{"formula": "stishovite (SiO2)", "sg": "P42/mnm", "xc": "DFT-PBEsol", "energy of formation [eV/atom]": -2.7, "measured": "formation enthalpy -874.4 kJ/mol, or -3.0207 eV/atom (stishovite, 298 K)"}
{"formula": "monoclinic Hf4Zr2C3N3", "sg": "#8", "case": "under biaxial strain of -1.2% in the (010) plane", "xc": "MACE-MPA-0 (machine-learned potential)", "energy relative to the unstrained cell [meV/atom]": 6.294, "mean in-plane stress, positive in tension [GPa]": -6.974}
{"formula": "AlN", "sg": "Fm-3m", "case": "+1.2% shear strain between [001] and [110]", "xc": "DFT-PBEsol", "energy relative to the unstrained cell [meV/atom]": 1.155, "shear stress [GPa]": 3.731}
{"formula": "Ge2SiC", "sg": "P3m1", "xc": "r2SCAN+rVV10", "computed band gap [eV]": 0.0}
{"formula": "MgSnAs2", "sg": "Ima2", "case": "on the lattice of MgSnSb2", "xc": "DFT-PBE", "density of states within about 0.2 eV of the Fermi level [states/eV per atom]": 0.462}
{"formula": "rhombohedral B4C", "xc": "DFT (LDA)", "computed smallest direct gap [eV]": 1.474, "measured": "band gap 2.09 eV (boron carbide, exact stoichiometry not stated; later revised value)"}
{"formula": "β-MoSi2", "xc": "hybrid DFT (HSE06)", "computed band gap [eV]": 0.6}
{"formula": "monoclinic MgZn4O5", "sg": "#12", "case": "(001) biaxial strain, ε∥ = -1.5%, ε⊥ = 0", "xc": "DFT-PBEsol", "static permittivity": 19}
{"formula": "monoclinic AgCu2In", "sg": "#6", "xc": "DFT (r2SCAN)", "density of states within about 0.2 eV of the Fermi level [states/eV per atom]": 0.308}
{"formula": "rhombohedral YAlN2", "sg": "#166", "xc": "AM05", "mean electron mass [m_e]": 0.30}
{"formula": "monoclinic Li2ZnO2", "sg": "#14", "xc": "MACE-MPA-0 (machine-learned potential)", "energy of formation [eV/atom]": -1.7}
{"formula": "VS2", "case": "sheet, +3% uniaxial strain in its plane, at right angles to a shortest lattice vector, other dimensions held", "xc": "DFT (LDA)", "lowest optical phonon at the zone centre (negative if imaginary) [cm⁻¹]": 246.2}
{"formula": "trigonal B2NP", "sg": "#156", "case": "uniaxially strained by +1% along [1-100], zero transverse strain", "xc": "DFT (LDA)", "remark": "without LO-TO splitting", "top optical phonon [cm-1]": 1008}
{"formula": "trigonal GaAlSeS", "sg": "#156", "xc": "PBE+D3(BJ)", "volume [Å³/atom]": 23}
{"formula": "orthorhombic Pb3Si5", "sg": "#25", "case": "under biaxial strain of -2% in the (001) plane", "xc": "DFT-PBEsol", "remark": "doubtful", "energy relative to the unstrained cell [meV/atom]": 4.587}
{"formula": "hexagonal InTe", "sg": "#194", "case": "(0001) biaxial strain, ε∥ = -3.6%, ε⊥ = 0", "xc": "PBE+D3", "computed smallest direct gap [eV]": 0.740, "measured": "InTe (P63/mmc): band gap 2.1 eV (film, 1 layer, scanning tunnelling spectroscopy)"}
{"formula": "monoclinic Pb9Si7", "sg": "#8", "xc": "DFT (r2SCAN)", "mean distance from the Pb site to its 4 nearest neighbours [Å]": 2.788}
{"formula": "monoclinic MgZnO2", "sg": "#6", "xc": "HSE06@PBE", "computed band gap [eV]": 3.4, "measured": "Mg0.5Zn0.5O (alloy): band gap 4.5 eV (film, metastable solid solution)"}
{"formula": "rhombohedral CaPbSe2", "sg": "#166", "xc": "DFT-PBEsol", "bulk modulus [GPa]": 53}
{"formula": "trigonal MgSiN2", "sg": "#156", "case": "constrained to the MgGeN2 lattice", "xc": "DFT-PBEsol", "remark": "without LO-TO splitting", "top optical phonon [cm-1]": 972, "measured": "unstrained MgSiN2 (wurtzite-derived orthorhombic, Pna21): highest zone-centre phonon 1026 cm⁻¹ (powder, Raman)"}
{"formula": "monoclinic LuTiSi2O7", "sg": "#15", "xc": "DFT (r2SCAN)", "largest spin moment on one atom [μB]": 0.899}
{"formula": "Nowotny–Juza LiZnN", "xc": "vdW-DF-C09", "Poisson's ratio (Hill average)": 0.209, "longitudinal speed of sound in a polycrystal [km/s]": 8.010, "transverse speed of sound in a polycrystal [km/s]": 4.858, "elastic Debye temperature [K]": 750.6}
{"formula": "PbSi2Ge3", "sg": "C222", "case": "+3% biaxial strain in the (010) plane", "xc": "PET-OMAD-S (machine-learned potential)", "volume [Å³/atom]": 25}
{"formula": "orthorhombic TiWN2", "sg": "#25", "xc": "rSCAN", "computed band gap [eV]": 0.0}
{"formula": "Heusler Co2MnSb", "sg": "Fm-3m", "xc": "DFT (LDA)", "volume [Å³/atom]": 13}
{"formula": "InGaAlAs3", "sg": "P3m1", "case": "on the lattice of InGaAlP3", "xc": "HSE06@PBE", "computed smallest direct gap [eV]": 1.317}
{"formula": "beta-Sn3N4", "xc": "DFT-PBEsol", "volume [Å³/atom]": 17}
{"formula": "Mg3Al2SnO8", "sg": "Cm", "xc": "MACE-MPA-0 (machine-learned potential)", "remark": "without LO-TO splitting", "top optical phonon [cm-1]": 674}
{"formula": "monoclinic AlPO4", "sg": "#4", "case": "(010) biaxial strain, ε∥ = +3%, ε⊥ = 0", "xc": "DFT-PBE", "energy relative to the unstrained cell [meV/atom]": 4.563, "mean in-plane stress, positive in tension [GPa]": 1.582}
{"formula": "ZrO2", "sg": "P42/nmc", "case": "-2.4% uniaxial strain along [001]", "xc": "MACE-MPA-0 (machine-learned potential)", "lowest optical phonon at the zone centre (negative if imaginary) [cm⁻¹]": 44.40}
{"formula": "Al2Bi2Te3", "sg": "R-3m", "xc": "PBE+D3(BJ)", "volume [Å³/atom]": 28}
{"formula": "tetragonal ZrSi5N8", "sg": "#82", "xc": "GFN1-xTB (tight binding)", "remark": "without LO-TO splitting", "top optical phonon [cm-1]": 839}